DFT results

PBEsol predicts that CaLaRu4Si4 in P4/mmm, No. 123 has a direction-averaged CLTE (PBEsol, full QHA, T = 300 K) of 7.5 ×10⁻⁶ K⁻¹ and a PBEsol thermal expansion mode cancellation ratio −α_neg/α_pos at 300 K of 0.0 %. r2SCAN gives Sr2PdTiO6 in P-62c, No. 190 a density ρ of 5.72 g/cc, a decomposition energy ΔE_d (compound minus competing phases) of -1 meV per atom and an energy of cohesion of 5.48 eV per atom. Experiment gives AgTmTe2 (P3m1) a density of 7.93 g/cm³ (trigonal, CuScS2 type, X-ray). r2SCAN+rVV10 gives AgTmTe2 in P3m1, No. 156 a density ρ of 7.18 g/cc and a decomposition energy ΔE_d (compound minus competing phases) of 37 meV per atom. PBEsol gives Mg2Zn2Mo5N9 in R3m, No. 160 a density ρ of 7.37 g/cc and a density of states at the Fermi level of 0.14 per eV per atom. r2SCAN, of the electrons alone, at long wavelengths gives K2NaCl3 in Cmmm, No. 65 an index of refraction of 1.514 and a n_max − n_min of 0.002. r2SCAN gives Cs2HgF4 in I4/mmm, No. 139 a density ρ of 5.75 g/cc, a decomposition energy ΔE_d (compound minus competing phases) of -8 meV per atom and an energy of cohesion of 3.17 eV per atom. r2SCAN+rVV10 predicts that Mg2AlC in R-3m (no spin) has a calculated bandgap energy of 0.00 eV. r2SCAN+rVV10 gives PtPb4 in P4/nbm a majority-minus-minority spin polarisation of the current of 0.0 %, a r.m.s. velocity on the Fermi surface of 6.96 10⁵ m/s, a minimum plasma frequency over all directions of 4.73 eV, a ρλ of 15.8 10⁻¹⁶ Ω m², a resistivity times electron mean free path along the axis where the product is smallest of 14.6 10⁻¹⁶ Ω m² and a resistivity–mean free path product along the least favorable axis of 16.5 10⁻¹⁶ Ω m². PBEsol gives LuCuSn in P6_3mc, No. 186 a ρ_ph(300 K) along the most conductive axis of 12.85 uOhm cm, a resistivity anisotropy ρ_max/ρ_min of 3.07 and a resistivity of a square wire of width 8 nm at 300 K of 46.7 uOhm cm. r2SCAN+rVV10 gives ZrCl4 in C2/m, No. 12 a static dielectric constant of 7.5. HSE06 gives Li6MoN4 in P4_2/nmc, No. 137 a calculated bandgap energy of 3.92 eV. r2SCAN+rVV10 predicts that PbReO4I in P3m1, No. 156 has a net spin moment of 0.00 μ_B/atom. PET-MAD, harmonic, on a structure that the potential relaxed and DFT didn't predicts that Rh4SnB2 in I4/mcm, No. 140 (element: Sn) has a minimum optical mode frequency at Γ from a machine-learning force field (MLFF, imaginary modes negative) of 86 cm-1, a maximum phonon frequency at Γ from a machine-learned interatomic potential (no NAC) of 722 cm-1, a MLIP-predicted frequency of the softest cell-doubling mode (negative for an unstable mode) of 59 cm-1, a largest imaginary phonon frequency from a machine-learning potential (given as negative, 0 if none) of 0 cm-1, a maximum phonon frequency (machine-learning potential) of 722 cm-1 and a mean phonon frequency ⟨ω⟩ (MLIP) of 260 cm-1. Experiment gives ReO3 (Pm-3m) a plasma energy of 5.5 eV. r2SCAN gives cubic ReO3 in Pm-3m, No. 221 a r2SCAN electron-phonon resistivity at 300 K in the lowest-resistivity direction of 5.96 uOhm cm, a resistivity anisotropy ρ_max/ρ_min (r2SCAN) of 1, a Ziman resistivity ρ_e-ph at T = 77 K of 0.34 uOhm cm, a temperature coefficient of resistivity (TCR) due to electron-phonon scattering at 300 K, calculated with r2SCAN of 0.555 % per K, a Drude mean free time of electrons at 300 K from the r2SCAN functional of 23.8 fs and a Drude plasma frequency calculated with r2SCAN of 5.88 eV. In the lab, BN (P63/mmc) shows a volume of 9.04 Å³/atom (diffraction). r2SCAN predicts that BN in P6_3/mmc, No. 194 has a V/N of 9.3 A^3/atom. r2SCAN+rVV10 predicts that SrSnF4 in P4/nmm, No. 129 has a net spin moment of 0.00 μ_B/atom. isotropic Eliashberg theory in r2SCAN predicts that TiSiTe in P4/nmm has a superconducting critical temperature T_c (isotropic Migdal–Eliashberg, r2SCAN) of 0.0 K. r2SCAN gives CaLa4Ti4O15 in P-3c1 a shear modulus of 84 GPa and an elastic modulus (E) of 216 GPa. r2SCAN+rVV10 predicts that PbTa2O6 in P-31m, No. 162 has a heat of formation of -2.77 eV per atom. r2SCAN predicts that La7Pt3 in P6_3mc, No. 186 has a majority-minus-minority spin polarisation of the current of 0.0 %, a minimum plasma frequency over all directions of 1.59 eV, a largest plasma energy ħω_p along any direction of 2.00 eV, a ρλ of 34.8 10⁻¹⁶ Ω m², a resistivity times electron mean free path along the axis where the product is smallest of 26.5 10⁻¹⁶ Ω m² and a resistivity–mean free path product along the least favorable axis of 41.1 10⁻¹⁶ Ω m². r2SCAN predicts that VCuBe4 in F-43m has a heat of formation of -0.04 eV per atom. r2SCAN predicts that Th2Re3Al in P6_3/mmc, No. 194 has a heat of formation of -0.23 eV per atom. r2SCAN gives CsTlC4O4 in Cm a density ρ of 4.21 g/cc and an energy of cohesion of 5.34 eV per atom. r2SCAN+rVV10 gives Rh2Cu2Sb in R-3m, No. 166 a net spin moment of 0.00 μ_B/atom.